[rSCAN] strontium hexaboride (SrB6) (space group No. 221) (remark: doubtful: it includes the strain energy of another functional's geometry): formation energy = -0.52 eV/atom; vs lab value: formation enthalpy -50.4 kcal/mol (298 K)
[DFT-PBEsol] Co2FeNi (space group No. 123), at the lattice parameters of WCo2Ni: longitudinal speed of sound in a polycrystal = 5.589 km/s, transverse speed of sound in a polycrystal = 3.027 km/s, elastic Debye temperature = 448.3 K
[DFT (LDA)] Ba2MnMoO6 (space group No. 225): largest spin moment on one atom = 3.281 μB; vs lab value: ordered moment 4.04 μB (cubic rock-salt-ordered double perovskite, powder, for Mn, neutron diffraction)
[SCAN] Li2Nb2O7Pb (space group No. 139): volume = 12.0 Å³/atom
[rev-vdW-DF2] As7BiTe12 (space group No. 6) (remark: doubtful: it includes the strain energy of another functional's geometry): formation energy = 0.00 eV/atom
[HSEsol] TiCoCuZn (space group F-43m): elastic constant C44 = 128.0 GPa, largest spin moment on one atom = 1.851 μB, Poisson's ratio (Hill average) = 0.270, longitudinal speed of sound in a polycrystal = 5.791 km/s, transverse speed of sound in a polycrystal = 3.251 km/s, elastic Debye temperature = 460.1 K
[DFT (r2SCAN)] TaRu3 (space group I4/mmm): elastic Debye temperature = 431.2 K
[N12] FeInO8Ta2 (space group No. 8) (remark: doubtful: it includes the strain energy of another functional's geometry): formation energy = -2.16 eV/atom
[DFT (r2SCAN)] Se8Sn2TiW (space group No. 12): density of states within about 0.4 eV of the Fermi level = 0.454 states/eV per atom
[MS0] Fe7Ge (space group No. 139) (remark: doubtful: it includes the strain energy of another functional's geometry): formation energy = -0.03 eV/atom
[DFT-PBEsol] GaInO6W (space group No. 163): formation energy = -1.95 eV/atom
[MACE-MPA-0 (machine-learned potential)] Hf2RuV (space group No. 123) (remark: not the ground state): formation energy = -0.33 eV/atom
[PBEsol+DMFT] V4CrMn (space group P4/mmm), +1.2% biaxial strain in the (100) plane: largest lasting moment of a d shell in the paramagnet = 0.222 μB, largest instantaneous moment of a d shell = 1.942 μB, mass enhancement of the quasiparticles = 1.262
[hybrid DFT (HSE06)] Ni2RhW (space group No. 123): density of states within about 0.2 eV of the Fermi level = 0.924 states/eV per atom, mean Fermi velocity = 2.962 10⁵ m/s, shear modulus (Hill average) = 77.91 GPa, Young's modulus (Hill average) = 213.9 GPa, elastic constant C11 = 391.0 GPa, elastic constant C12 = 226.7 GPa
[r2SCAN+rVV10] B4InN2Sb3 (space group No. 160): formation energy = 0.58 eV/atom
[N12] ordered Sc2S0.5Se2.5 (space group No. 12), +1.6% uniaxial deformation along [100]: density of states within about 0.2 eV of the Fermi level = 0.140 states/eV per atom